First-principles data

cubic Mg6Ni16Ge7 [Fm-3m] was studied in r2SCAN meta-GGA, where its phonon-limited resistivity at 300 K along the best direction in r2SCAN, with any correction for spin-orbit coupling equals 63.46 μΩ cm. B1 sodium bromide was studied in HSE06 hybrid DFT, where its theoretical least direct gap equals 5.50 eV. Experiment gives NaBr (Fm-3m) an optical gap of 6.7 eV (lowest absorption peak). Within DFT (PBEsol), cubic FeTiTe [F-43m] is found to have a volume of 16.3 Å³ per atom. Within G0W0@r2SCAN, ScZrBi [I4/mmm] is found to have a lifetime of electrons at 2 eV by G0W0 of 3.8 fs, an inelastic mean free path of electrons at 2 eV by G0W0 of 0.9 nm, an inelastic mean free path of electrons at 5 eV by G0W0 of 0.5 nm, a lifetime of holes at 2 eV by G0W0 of 4.5 fs and an inelastic mean free path of holes at 2 eV by G0W0 of 1.4 nm.